* InGa3O6 (R3): PBE (remark: doubtful: it includes the strain energy of another functional's geometry) E_f -1.70 eV/atom
* Al2Ga2MgZnO8 (Imm2): PBEsol E_f -2.45 eV/atom
* CdI2-type MgI2 (P-3m1), sheet, 1 layer: LDA E_f -1.47 eV/atom
* La4Mn2FeCoSn4 (I-42m): PBE E_f -0.37 eV/atom
* CoB (Cmcm): PBEsol E_f -0.46 eV/atom
* IrCo6 (C2/m): PBEsol E_f 0.05 eV/atom
* CaZn2Si2 (Imm2): LDA (remark: doubtful: it includes the strain energy of another functional's geometry) E_f -0.26 eV/atom
* TiSn3S4Te4 (R3m): PBE+rVV10L (remark: doubtful: it includes the strain energy of another functional's geometry) E_f -0.43 eV/atom
* Sn2SeO3 (R-3m): LDA (remark: doubtful: it includes the strain energy of another functional's geometry) E_f -1.41 eV/atom
* Ta2Nb2PN3 (C2): PBEsol E_f -1.01 eV/atom
* NiAl2 (Immm): r2SCAN (remark: doubtful: it includes the strain energy of another functional's geometry) E_f -0.40 eV/atom
* Au2InGa2 (P63/mmc): SevenNet-l3i5 (machine-learned potential) E_f -0.25 eV/atom
* GaInO3 (R-3): r2SCAN+D3(BJ) E_f -1.97 eV/atom
* Na5Li3HfO6 (R3): PBEsol E_f -1.96 eV/atom
* Cd2GeSiO6 (R3): SevenNet-0+D3(BJ) (machine-learned potential) E_f -1.81 eV/atom
* FeGa3 (P42/mnm): PBEsol E_f -0.29 eV/atom [measured: formation enthalpy -99.2 kJ/mol (powder, 298 K, direct synthesis calorimetry)]